Computed values

Calculations on Sn2Rh(101) (space group I4/mcm) (6.4 Å thick film) with BEEF-vdW yield a DOS within ~0.2 eV of E_F of 0.514 states/eV per atom.

Calculations on Sn substituting for Ga (Sn_Ga) (site 3 of 3) in Ga4ZnCu3Ca2 (space group P-4m2) (1 of 16 replaced) with r²SCAN (remark: doubtful: the cells may differ in a second way, such as a distortion that only some of them made, so their differences needn't come from the stated change) yield a DOS within ~0.4 eV of E_F of 0.380 states/eV per atom.

Calculations on Mn2NbHf(110) (space group Fm-3m) (6.5 Å thick film) with optB88-vdW yield a work function of 4.11 eV.

Calculations on Fe substituting for Co (Fe_Co) (site 1 of 3) in Co3U (space group C2/m) (1 of 27 replaced) with r²SCAN yield an energy of substitution of 0.55 eV.

With SG4, we obtain for Al2Cu4AgNi(11-20) (space group R3m) (8.3 Å thick film) (remark: doubtful) a DOS within ~0.2 eV of E_F of 0.403 states/eV per atom.

Calculations on WMo3Se4Te4 (space group Cm) with LDA yield a harmonic average of the effective mass of holes over crystal directions of 1.202 m0.

With MVS, we obtain for a (110) film of TiPd2Sn (about 9 Å thick, with Ni for the outermost Pd) a work function of 4.46 eV.

With AM05, we obtain for a neutral Ge vacancy (V_Ge) (site 1 of 3) in PdPt3Ca2Ge4 (space group P-4m2) (30-site supercell, all Δμ = 0 relative to the elemental phases) (remark: doubtful: it includes the strain energy of another functional's geometry) a defect formation energy of 1.57 eV.

Calculations on ZnMnSr2O2S2 (space group Cm) with r2SCAN+rVV10 yield a computed widest gap in the density of states around E_F of 2.142 eV and a computed energy gap between occupied and unoccupied states of 2.142 eV.

With PBEsol, we obtain for Ga2Ag2ZrMg2 (space group C2/m) a volume per atom of 18.8 Å³/atom.

Calculations on Bi substituting for Ru (Bi_Ru) in 4H-barium ruthenate (space group P6_3/mmc) (1 of 8 replaced) with r²SCAN yield a DOS within ~0.4 eV of E_F of 0.592 states/eV per atom.

With optB88-vdW, we obtain for MoVC(11-20) (space group P3m1) (4.4 Å thick film) a work function of 3.88 eV.

Calculations on SrBa3Sb4O14 (space group Amm2) with AM05 (remark: doubtful: it includes the strain energy of another functional's geometry) yield a formation energy of -1.89 eV atom⁻¹.

Calculations on hexagonal yttrium oxide (space group P-3m1) with HSE06 yield a computed widest gap in the density of states around E_F of 5.747 eV and a computed energy gap between occupied and unoccupied states of 5.747 eV. Experiment gives Y2O3 (Ia-3) a band gap of 5.6 eV (approximate).

With r²SCAN, we obtain for FeNi (space group P2/m) a volume per atom of 11.2 Å³/atom. Measurements on FeNi (P4/mmm) find a volume of 11.49 Å³/atom (diffraction).

Calculations on the (010) surface of La6GeTe3S2 (space group C2/m) (19.3 Å film) with r²SCAN yield a work function of 2.40 eV.

Calculations on a neutral P-on-Al antisite in Ga3AlP2Sb2 (space group P3m1) (32-atom cell, from the pure elements) with r2SCAN+rVV10+SOC (remark: doubtful: it includes the strain energy of another functional's geometry) yield a defect formation energy of 2.07 eV.

Calculations on Mn substituting for W in WO3 (space group Pm-3m) (1 in 8) with PBEsol (remark: doubtful) yield an energy of substitution of 6.19 eV.

Calculations on a (001) surface slab of ordered Mg0.2Cd0.8O (thickness ≈ 9 Å) with PBEsol yield an ionization potential (IP) of 4.93 eV.

Calculations on a neutral Sr vacancy (V_Sr) (5-fold site) in strontium stannate (space group C222_1) (40-site supercell) with TASK yield a cell spin magnetic moment of 2 Bohr magnetons and a maximum site-projected spin moment of 0.506 Bohr magnetons.

Calculations on the (11-20) surface of CdS (space group R3m) (4.1 Å film) with HSE06 yield an EA of 3.45 eV. Measurements on CdS (P63mc) find an electron affinity of 4.8 eV (single crystal, photoemission).

With r²SCAN, we obtain for Ba2LaFeO6 (space group Fm-3m) (remark: not the ground state) an average electron effective mass of 1.16 m0.

Calculations on the (010) surface of Cd2HgSSe2 (space group Cmc21) (3.7 Å film) with r2SCAN+SOC (remark: doubtful: it includes the strain energy of another functional's geometry) yield a surface formation energy of 0.25 J/m².

With LDA, we obtain for MnCaCl4 (space group P2/m) a maximum site-projected spin moment of 4.790 Bohr magnetons.

With LDA, we obtain for Pb substituting for Zn (Pb_Zn) in β-zinc molybdate (1 of 8 replaced) (remark: doubtful: it includes the strain energy of another functional's geometry) an energy of substitution of 1.59 eV.

With PET-MAD-S 1.6 (machine-learned potential), we obtain for AlNaFr2Cl6 (space group Fm-3m) a lowest zone-center optical phonon frequency (negative if imaginary) of 44.39 1/cm.

Calculations on the (010) surface of K2S2O5 (space group P21/m) (12.3 Å film) with HSE06 yield a surface formation energy of 0.27 J/m².

With r2SCAN+rVV10, we obtain for the (100) surface of Na2CdSiSe4 (space group I-42m) (11.2 Å film) a surface formation energy of 0.34 J/m².

Calculations on the (110) surface of FePt4Pd (space group P4/mmm) (3.9 Å film) with r²SCAN (remark: doubtful) yield a work function of 5.35 eV.

With HISS+SOC, we obtain for Pt3Rb2S4(110) (space group Fmmm) (5.5 Å thick film) an EA of 2.44 eV.

With N12, we obtain for Zr substituting for Hf in HfNb5C3N3 (space group P3m1) (1 in 4) a DOS within ~0.4 eV of E_F of 0.344 states/eV per atom.

With optB88-vdW, we obtain for a neutral Ir vacancy (V_Ir) (site 1 of 3) in Ir2K3O6 (space group R-3) (44-site supercell) (remark: doubtful: differences from other cells or methods may come from unequal k-meshes, smearings or other settings) a maximum site-projected spin moment of 1.081 Bohr magnetons.